{"compound": "rhombohedral Rb3AsF6", "space_group": "R3, No. 146", "method": "r2SCAN shifted to the HSE06 gap", "direct optical absorption onset E_onset at 1 μm⁻¹ [eV]": 6.46, "theoretical offset of the absorption onset above the band gap [eV]": 0.00, "direct optical absorption onset E_onset at 10 μm⁻¹ [eV]": 6.50, "direct-transition absorption coefficient α(589 nm) [per μm]": 0.00, "ideal solar conversion efficiency of a 0.5 micron thick PV cell without phonon-assisted absorption [%]": 0.0}
{"compound": "tetragonal Pd5YLaGe2", "space_group": "P4/mmm, No. 123", "method": "DFT (r2SCAN)", "ε2^inter(0.5 eV)": 42, "ε2^inter(0.75 eV)": 46, "ε2^inter(1 eV)": 25, "ε2^inter(1.25 eV)": 26, "ε2^inter(1.5 eV)": 27, "ε2^inter(2 eV)": 25}
{"compound": "cubic Mg3Ce", "space_group": "Fm-3m, No. 225", "method": "DFT (r2SCAN)", "mean Bader charge on cerium atoms [e]": 0.46, "mean Bader charge on magnesium atoms [e]": -0.15}
{"compound": "γ-erbium pyrosilicate", "lab value": "volume = 12.69 Å³/atom (diffraction)", "method": "DFT (r2SCAN)", "cell volume per atom [A^3/atom]": 12.6}